DFT results

## Fe4CoB2P(114) surface in I4/mcm
DFT (r2SCAN) results
surface energy: 2.1 J/m^2

## Sr2LaNbO6 in P21/c
DFT (r2SCAN) results
elastic shear modulus: 58 GPa
tensile modulus: 151 GPa

## NiAs-type TiSb in P63/mmc
r2SCAN+rVV10 results
ΔHf: -0.6 eV atom⁻¹
expt.: formation enthalpy -140.6 kJ/mol, or -0.7286 eV/atom (combustion calorimetry)

## LaRhGa2 in Cmmm
DFT-PBEsol results
magnetic moment per atom: 0.0 Bohr magnetons per atom

## La3ZrO in Pm-3m
r2SCAN+rVV10 results
elastic shear modulus: 30 GPa
tensile modulus: 79 GPa

## Sr3P2O2S6 in P-3
hybrid DFT (HSE06) results
ΔHf: -1.7 eV atom⁻¹

## Fe7Co in R-3m
r2SCAN, with independent particles results
thin-film extinction coefficient (k) at λ = 193 nm: 1.61
thin-film refractive index (n) at λ = 193 nm: 0.82

## BaSi2O5 in Cmce
DFT (r2SCAN) results
volume per atom: 11 Å^3/atom
expt.: BaSi2O5 (Pnma): volume 15.05 Å³/atom (diffraction)

## SrZrGeO5(100) surface in C2/c
DFT (r2SCAN) results
ionization energy: 6.4 eV

## Cu2HgSiSeS3 in Cm
DFT (r2SCAN) results
mass density: 5.51 g/cc
energy relative to competing phases: 30 meV per atom
cohesive energy: 3.49 eV atom⁻¹

## Re2Tc in R-3m
DFT (r2SCAN) results
theoretical electronic band gap: 0.0 eV

## nitratine (NaNO3)
the Bethe-Salpeter equation for an X-ray absorption spectrum (on r2SCAN's bands) results
X-ray absorption cross section at the first maximum of the nitrogen K edge from the Bethe–Salpeter equation: 7.28 Mb

## Pr2Dy3Si4 in P21/c
DFT (r2SCAN) results
elastic shear modulus: 46 GPa
tensile modulus: 116 GPa

## MgTe in F-43m
DFT (r2SCAN) results
ε∞: 4.96
lowest zone-center optical phonon frequency: 238 1/cm
max. Gamma-point phonon frequency (incl. LO/TO splitting): 288 1/cm
average frequency of the IR-active modes: 238 1/cm

## rhombohedral YOF in R-3m
Boltzmann equation in the hybrid HSE06 results
ratio of coherences' conductivity κC to total lattice thermal conductivity at 300 K (Boltzmann equation, HSE06): 6.41 %
κph anisotropy ratio (max/min, 300 K, HSE06-BTE): 1.52
lattice contribution to the thermal conductivity at 300 K, minimized over direction (Boltzmann equation, HSE06 hybrid functional): 4.62 W m⁻¹ K⁻¹
HSE06 average phonon linewidth-to-frequency ratio at 300 K: 3.1 %
HSE06-BTE ⟨κl⟩ at 300 K: 6.24 W m⁻¹ K⁻¹

## AgMg2GaS4 in I-42m
DFT (r2SCAN) results
lattice thermal conductivity along the a axis at 300 K from the Boltzmann transport equation with r2SCAN: 3.57 W m⁻¹ K⁻¹
r2SCAN lattice thermal conductivity κL in the b direction at 300 K from the phonon Boltzmann equation: 3.57 W m⁻¹ K⁻¹
r2SCAN BTE lattice thermal conductivity along c at 300 K: 2.99 W m⁻¹ K⁻¹
cutoff MFP giving half of the total lattice thermal conductivity at 300 K by the BTE with the r2SCAN meta-GGA: 39.6 nm
average lattice thermal conductivity κL at 300 K without isotope scattering (Boltzmann transport equation, r2SCAN): 3.42 W m⁻¹ K⁻¹
τ_4ph⁻¹/τ_tot⁻¹ for heat-carrying modes (r2SCAN-BTE, T = 300 K): 22.2 %

## chalcopyrite CuGaTe2 in I-42d
r2SCAN+rVV10 results
average sound velocity vm: 2.40 km s⁻¹
maximum sound velocity over all directions: 4.26 km s⁻¹
minimum sound velocity over all directions: 1.74 km s⁻¹
polycrystalline specific acoustic impedance ρv_L: 23.9 MRayl
Cahill's glass limit of the phonon thermal conductivity at 300 K: 0.49 W m⁻¹ K⁻¹
expt.: mean speed of sound 2.364 km/s (polycrystal, 295 K, ultrasonic pulse-echo)

## Gd5Y3O12 in I212121
DFT (r2SCAN) results
remark: the magnetic order is undecided
maximum magnetic moment on an individual atom: 6.85 μB
net magnetization: 0.26 T
E(lowest non-FM order) − E(FM): -4 meV per magnetic atom

## Sc6Ni2Sn in Immm
DFT (r2SCAN) results
magnetic moment per atom: 0.0 Bohr magnetons per atom

## LiNb2O5 in P-1
r2SCANh results
volume per atom: 11 Å^3/atom

## Ta2V2CN in Cm
DFT (r2SCAN) results
magnetic moment per atom: 0.0 Bohr magnetons per atom

## Cu6CrO8 in Fm-3m, temperature: 300
r2SCAN+U results
remark: without scattering by spins
phonon thermal conductivity κph in the direction where it is highest, from the Boltzmann equation with r2SCAN+U at 300 K: 11.94 W m⁻¹ K⁻¹
average lattice thermal conductivity of the isotopically pure crystal at 300 K (BTE, r2SCAN+U): 12.32 W m⁻¹ K⁻¹
a-axis lattice thermal conductivity κ_lat at 300 K (r2SCAN+U, phonon BTE): 11.94 W m⁻¹ K⁻¹
lattice thermal conductivity along the b axis at 300 K (BTE, r2SCAN+U): 11.94 W m⁻¹ K⁻¹
c-axis lattice thermal conductivity at 300 K from the Boltzmann transport equation with r2SCAN+U: 11.94 W m⁻¹ K⁻¹

## Cd5Ga2Se8 in I-4m2
hybrid DFT (HSE06) results
theoretical electronic band gap: 1.8 eV

## YSc4Zr in Amm2
DFT-PBEsol results
volume per atom: 24 Å^3/atom

## AlSbCl8 in Cmcm
hybrid DFT (HSE06) results
theoretical direct band gap: 2.52 eV
theoretical electronic band gap Eg with SOC included: 2.52 eV

## Sc6TeSe5 in C2/m
DFT (r2SCAN) results
elastic shear modulus: 40 GPa
tensile modulus: 104 GPa

## rock-salt HfC in Fm-3m
fully quasi-harmonic phonons in HSE06 (with r2SCAN's k-mesh correction) results
average linear thermal expansion coefficient at 300 K (HSE06, full QHA): 5.6 ppm/°C
expt.: linear thermal expansion coefficient 6.6 10⁻⁶/K (mean)

## InSn2S4 in R-3m
r2SCAN+rVV10 results
plasma energy along the a direction: 3.04 eV
plasma energy along the b direction: 3.04 eV
plasma frequency for light polarized along c: 2.41 eV
maximum directional plasma frequency ωp,max: 3.04 eV

## Y2GeI2 in R-3m
r2SCAN+D4 results
volume per atom: 33 Å^3/atom

## hollandite TiO2 in I4/m
r2SCAN+U results
volume per atom: 13 Å^3/atom
expt.: TiO2 (P42/mnm): volume 10.39 Å³/atom (300 K, diffraction)

## orthorhombic MgGeN2, temperature: 300, mass of: Mg, mass: 65.4
Boltzmann equation in the hybrid HSE06, with Mg's mass set to 65.4 results
HSE06 Boltzmann-transport mean phonon thermal conductivity at 300 K with mass substitution on one element: 56.26 W m⁻¹ K⁻¹
maximum directional κ_lat at T = 300 K from the phonon BTE with HSE06 force constants and an artificial mass for one element: 58.04 W m⁻¹ K⁻¹
HSE06 Boltzmann-transport lattice thermal conductivity κl along the poorest-conducting direction at 300 K after mass substitution on one element: 54.44 W m⁻¹ K⁻¹
phonon thermal conductivity anisotropy (highest/lowest direction) at 300 K from the Boltzmann equation in HSE06, with mass substitution on one element: 1.07
mean lattice thermal conductivity κl at 300 K from HSE06 Boltzmann transport, with all elements monoisotopic and one assigned a different mass: 62.60 W m⁻¹ K⁻¹
mean relative phonon linewidth at 300 K (BTE, HSE06, one element's mass changed): 0.55 %

## Ba2NbO4 in I4/mmm
DFT (r2SCAN) results
root mean square Fermi velocity: 4.00 10⁵ m/s
plasma energy along the a direction: 3.35 eV
plasma energy along the b direction: 3.35 eV
plasma frequency for light polarized along c: 0.49 eV